Calculated properties

triclinic OsC$_{2}$O$_{2}$I$_{2}$ (space group P$\bar{1}$, #2) by r2SCAN+rVV10 -> crystallographic density D$_{x}$ 5.19 g/cm3, energy above the lowest-energy combination of other phases -7 meV per atom, energy of cohesion 5.22 eV/atom
Bi12SiO20 (space group I23) by r2SCAN -> volume per atom 15.8 Å3/atom [experiment: volume = 15.63 Å³/atom (diffraction)]
hexagonal vanadium arsenide (space group P6$_{3}$/mmc, #194) by r2SCAN+rVV10 -> E$_{form}$ -0.67 eV/atom
Ir4Al5 (space group I4/mmm) by r2SCAN -> E$_{form}$ -0.91 eV/atom
orthorhombic MgInSbTe (space group Pmn2$_{1}$, #31) by r2SCAN -> E$_{form}$ -0.60 eV/atom
rhombohedral BaLa$_{2}$Ir (space group R3m, #160) by r2SCAN+rVV10 -> elongation ratio of the Wulff shape 1, ECS flatness 1.59, relative area of the most exposed facet family in the Wulff construction 36 %, area-weighted mean surface energy from the Wulff construction 0.61 J/m², Wadell sphericity of the Wulff polyhedron 0.88
orthorhombic TlY$_{2}$BiO$_{7}$ (space group C222$_{1}$, #20) by r2SCAN -> E$_{form}$ -2.24 eV/atom
triclinic Zn$_{7}$Ge(SH)$_{12}$Cl$_{2}$F$_{2}$ (space group P1, #1) by r2SCAN -> calculated smallest direct band-gap energy E$_{g}$,dir 3.91 eV
(111) cubic NbIrSi surface (space group F$\bar{4}$3m, #216) by r2SCAN (remark: may be polar) -> surface formation energy 2.25 J/m²
orthorhombic In$_{2}$GaN$_{3}$ (space group Cmc2$_{1}$, #36) by r2SCANh -> calculated band-gap energy 1.28 eV
(211) cubic Ti$_{3}$Si surface (space group Pm$\bar{3}$m, #221) by r2SCAN -> surface formation energy 2.08 J/m²
Nb3W2Si3C (space group P63/mcm) by r2SCAN+rVV10 -> net magnetization 0.00 μB per atom
orthorhombic Fe$_{9}$Zn (space group Cmmm, #65) by r2SCAN -> calculated band-gap energy 0.00 eV
tetragonal Lu$_{3}$Co$_{34}$Ga$_{33}$ (space group P4/m, #83) by r2SCAN -> volume per atom 12.2 Å3/atom
orthorhombic MgBeSiB$_{5}$ (space group Cmce, #64) by r2SCAN -> volume per atom 9.7 Å3/atom
(10$\bar{1}$4) O3-NaTiO$_{2}$ surface by LDA -> electron work function 2.07 eV